| formula | symmetry | system | method | remark | result | measured |
|---|---|---|---|---|---|---|
| X2-Sc2SiO5 | C2/c | - | r2SCAN meta-GGA | - | highest mode slope 5.1 cm-1/GPa; highest mode Gruneisen parameter 0.63; bulk modulus 126 GPa | - |
| tetragonal BeCdSn2P4 | I-4 | holes | HSE06 with spin–orbit coupling | - | Seebeck coefficient at 900 K (doping 1e+18 per cm³) 656 μV/K; Seebeck coefficient at 900 K (doping 1e+19 per cm³) 459 μV/K; Seebeck coefficient at 900 K (doping 1e+20 per cm³) 270 μV/K; Seebeck coefficient at 900 K (doping 1e+21 per cm³) 120 μV/K | - |
| CrVO4-type VPO4 | Cmcm | - | PBEsol+U | - | static dielectric constant 9.0 | - |
| orthorhombic ordered In1.5Al0.5F3 | Fmmm | electrons | r2SCAN with spin–orbit coupling | - | Seebeck coefficient at 600 K (doping 1e+18 per cm³) -649 μV/K; Seebeck coefficient at 600 K (doping 1e+19 per cm³) -451 μV/K; Seebeck coefficient at 600 K (doping 1e+20 per cm³) -256 μV/K; Seebeck coefficient at 600 K (doping 1e+21 per cm³) -83 μV/K | - |
| AgVTeO6 | P-31c | electrons | r2SCAN with spin–orbit coupling | The undoped crystal's own electrons and holes change the coefficient by 10 μV/K or more up to 10¹⁹ per cm³ at 300 K, up to 10²⁰ at 600 K and up to 10²⁰ at 900 K, and the second set's often at heavier doping and lower temperature too. Those values hang on the gap, and on giving electrons and holes the same relaxation time. r2SCAN usually makes a gap too narrow. HSE06 gives these bands a gap of 1.08 eV | highest power factor over relaxation time (300 K) 7.3 ×10¹⁰ W/(m K² s); highest power factor over relaxation time (600 K) 14 ×10¹⁰ W/(m K² s); highest power factor over relaxation time (900 K) 15 ×10¹⁰ W/(m K² s) | - |
| triclinic CdCON2H4Cl2 | P-1 | - | r2SCAN+rVV10 | - | volume 12.8 Å³/atom | volume = 13.31 Å³/atom (diffraction) |
| monoclinic Zr3O3N2 | Cm | holes | r2SCAN with spin–orbit coupling | - | Seebeck coefficient at 600 K (doping 1e+18 per cm³) 737 μV/K; Seebeck coefficient at 600 K (doping 1e+19 per cm³) 539 μV/K; Seebeck coefficient at 600 K (doping 1e+20 per cm³) 340 μV/K; Seebeck coefficient at 600 K (doping 1e+21 per cm³) 140 μV/K | - |
| Ga2TeSe2 | Cc | - | r2SCAN+rVV10 and r2SCAN | - | electron Frohlich coupling 0.578; electron polaron binding 13 meV; hole Frohlich coupling 0.986; hole polaron binding 23 meV; mean longitudinal polar phonon 22 meV | - |
| monoclinic MgMn3CrO8 | Cm | - | r2SCAN+U and HSE06 | - | strongest infrared line 459 cm-1; strongest infrared line's intensity 2054 km/mol; total infrared intensity 10095 km/mol; highest polar longitudinal frequency 717 cm-1 | - |
| cubic AgInCr4Se8 | F-43m | - | r2SCAN meta-GGA | - | rms displacement along one axis at 298 K (Ag) 0.116 Å; rms displacement along one axis at 298 K (In) 0.092 Å; rms displacement along one axis at 298 K (Cr) 0.087 Å; rms displacement along one axis at 298 K (Se) 0.089 Å | - |
| triclinic C12H2AgBr2N4 | P-1 | - | r2SCAN with spin–orbit coupling | The undoped crystal's own electrons and holes change the coefficient by 10 μV/K or more up to 10¹⁸ per cm³ at 300 K, up to 10²⁰ at 600 K and up to 10²⁰ at 900 K, and the second set's often at heavier doping and lower temperature too. Those values hang on the gap, and on giving electrons and holes the same relaxation time. r2SCAN usually makes a gap too narrow. HSE06 gives these bands a gap of 0.55 eV | undoped carriers of each sign (300 K) 3.3e+17 per cm³; undoped carriers of each sign (600 K) 2.2e+19 per cm³; undoped carriers of each sign (900 K) 1e+20 per cm³ | - |
| monoclinic SrSn2F6 | C2/c | holes | r2SCAN with spin–orbit coupling | - | Seebeck coefficient at 300 K (doping 1e+18 per cm³) 704 μV/K; Seebeck coefficient at 300 K (doping 1e+19 per cm³) 506 μV/K; Seebeck coefficient at 300 K (doping 1e+20 per cm³) 309 μV/K; Seebeck coefficient at 300 K (doping 1e+21 per cm³) 121 μV/K | - |
| tetragonal CuBS2 | I-42d | holes | PBEsol on HSE06 bands with spin–orbit coupling | The power factor isn't converged with the carriers' mesh of wavevectors | density of states mass of all valleys at 300 K 0.79 m_e; effective density of states at 300 K 1.8 ×10¹⁹ per cm³; modelled Seebeck coefficient at 1e18 per cm3 at 300 K 420 μV/K; modelled highest power factor at 300 K 33 μW/(cm K²); electronic permittivity 7.30; static permittivity 8.5 | - |
| tetragonal Sr11Ir4O24 | I4_1/a | - | r2SCAN meta-GGA | - | mean on site force constant (Sr) 103 N/m; mean on site force constant (Ir) 742 N/m; mean on site force constant (O) 173 N/m | - |
| CsB3O5 | P212121 | holes | r2SCAN with spin–orbit coupling | The holes are so heavy that they may hop rather than move in bands, which the calculation assumes | Seebeck coefficient at 600 K (doping 1e+18 per cm³) 814 μV/K; Seebeck coefficient at 600 K (doping 1e+19 per cm³) 615 μV/K; Seebeck coefficient at 600 K (doping 1e+20 per cm³) 417 μV/K; Seebeck coefficient at 600 K (doping 1e+21 per cm³) 220 μV/K | - |
| rhombohedral Sr6BiAl(BO3)6 | R-3 | - | r2SCAN meta-GGA | - | formation energy -2.93 eV/atom | - |